Calculated properties

At the PET-OMAD-S (machine-learned potential) level, ZrHfO4 in P-4m2 (remark: without LO-TO splitting) shows a highest zone-center phonon of 638 cm⁻¹.

According to PET-OMAD-S (machine-learned potential), NiAl7 in I4/mmm ((001)-plane biaxial strain: +3.6%, cell clamped out of plane) (remark: without LO-TO splitting) has a highest zone-center phonon of 326 cm⁻¹.

According to MACE-MPA-0 (machine-learned potential), B3AlN2P2 in P3m1 (remark: without LO-TO splitting) has a highest zone-center phonon of 805 cm⁻¹.

According to LDA, Sn2ZrTiO6 in Pmm2 (remark: without LO-TO splitting) has a highest zone-center phonon of 754 cm⁻¹.

According to PET-OMat-S (machine-learned potential), PtPdSi4 in R-3m (remark: without LO-TO splitting) has a highest zone-center phonon of 323 cm⁻¹.

At the PET-OMAD-S (machine-learned potential) level, B3NP2 in Imm2 (remark: without LO-TO splitting) shows a highest zone-center phonon of 976 cm⁻¹.

According to PBE, InBi in P4/nmm (under uniaxial strain of +1.2% in the [001] direction) (remark: without LO-TO splitting) has a highest zone-center phonon of 116 cm⁻¹.

At the PET-OMat-S (machine-learned potential) level, Ag5NiSn2 in Pm (remark: without LO-TO splitting) shows a highest zone-center phonon of 158 cm⁻¹.

According to PBEsol, GaAlAsP in Pmm2 (remark: without LO-TO splitting) has a highest zone-center phonon of 422 cm⁻¹.

In experiments on unstrained SiC (3-layer polytype, F-43m), the highest zone-centre phonon is 795 cm⁻¹ (Raman). According to Tersoff (force field), 4H-SiC (uniaxial strain ∥ [0001]: -2.4%, transverse dimensions constant) (remark: without LO-TO splitting) has a highest zone-center phonon of 1023 cm⁻¹.

According to SevenNet-0 (machine-learned potential), Co2PAs2Cl in P21 (remark: without LO-TO splitting) has a highest zone-center phonon of 356 cm⁻¹.

According to SevenNet-l3i5 (machine-learned potential), Na4CaCS in P-6m2 (remark: without LO-TO splitting) has a highest zone-center phonon of 310 cm⁻¹.